Calculated properties

## AlAuSb₄O₁₂ in No. 10, (010) biaxial strain, ε = +0.8%
DFT (r2SCAN) results
remark: doubtful
electronic density of states near the Fermi level (within about 0.4 eV): 0.089 states/eV per atom

## Hf₅W₃Si₆Ge₂ in No. 25
LAK results
theoretical VBM–CBM gap: 0.00 eV

## ZnS in P3m1
SevenNet-l3i5 (machine-learned potential) results
volume: 20.2 Å³ per atom
measured: ZnS (16-layer polytype, P63mc): volume 19.78 Å³/atom (diffraction)

## CoFe in Pm-3m, +1% uniaxial strain along [111]
DFT (LDA) results
electronic density of states near the Fermi level (within about 0.2 eV): 0.836 states/eV per atom
spin polarisation of the electronic states near the Fermi level: -68.20 %
maximum site-projected spin moment: 2.572 μ_B
strain energy E_s: 1.038 meV/atom
uniaxial stress (tension positive): 3.717 GPa
measured: unstrained CoFe (Pm-3m): ordered moment 2.9 μB (for Fe)

## CoMnV2O7 in C2, -1.5% uniaxial strain along [010]
MACE-MPA-0 (machine-learned potential) results
volume: 13.0 Å³ per atom

## TiGeSi in F222, -1.5% uniaxial strain along [100]
DFT-PBEsol results
unit-cell edge length a: 4.808 angstrom
lattice constant b: 8.364 angstrom
cell length c: 8.668 angstrom
ρ_calc: 5.662 g/cm³
mean nearest-neighbour distance: 2.572 angstrom
min. Si–1NN distance: 2.569 angstrom

## Zn₃Mg₂O₅ in No. 44, (010) biaxial strain, ε = -1%
DFT-PBEsol results
distance from Zn to its farthest first-shell neighbor: 1.977 angstrom
lattice strain Δd/d_0 of the (010) planes: 0.953 %

## PdCo in No. 166, uniaxial strain ∥ [0001]: +1%
DFT-PBEsol results
electronic density of states near the Fermi level (within about 0.2 eV): 1.099 states/eV per atom
average Fermi velocity: 3.556 10⁵ m/s
spin polarisation of the electronic states near the Fermi level: -73.24 %
maximum site-projected spin moment: 1.887 μ_B
strain energy E_s: 1.238 meV/atom
uniaxial stress (tension positive): 3.233 GPa
measured: unstrained PdCo (alloy, Fm-3m): ordered moment 2 μB (for Co, neutron diffuse scattering)

## Hf₂N₂O in No. 3
DFT-PBEsol results
relative energy E_rel (reference: P2/c ordering): 2.283 meV/atom

## CrPtRbF₇ in No. 63
PBE+U results
enthalpy of formation: -2.34 eV per atom

## MoTa₅C₆ in No. 12
PET-OMat-S (machine-learned potential) results
volume: 11.1 Å³ per atom

## TiLaNO₂ in No. 51, pressure: 10 GPa
DFT (r2SCAN) results
unit-cell edge length a: 5.532 angstrom
lattice constant b: 3.808 angstrom
cell length c: 5.579 angstrom
ρ_calc: 6.578 g/cm³
mean nearest-neighbour distance: 2.060 angstrom
min. O–1NN distance: 1.922 angstrom

## cubic Cr₂CuO₄
DFT-PBEsol results
enthalpy of formation: -1.67 eV per atom
measured: Cr2CuO4 (I41/amd): formation enthalpy -1293 kJ/mol (298 K)

## Bi₂Te₃ in No. 166, (0001) biaxial strain, ε = +1.6%
HSE06@PBE results
theoretical lowest direct bandgap: 0.435 eV
measured: unstrained Bi2Te3 (R-3m): smallest direct gap 0.18 eV

## Zr₃N₂O₃ in No. 36, (100) biaxial strain, ε = -1%
DFT-PBEsol results
theoretical VBM–CBM gap: 2.71 eV

## PbNaKN₂ in No. 115, uniaxial strain ∥ [110]: +1.5%
WC results
remark: doubtful
electronic density of states near the Fermi level (within about 0.2 eV): 0.186 states/eV per atom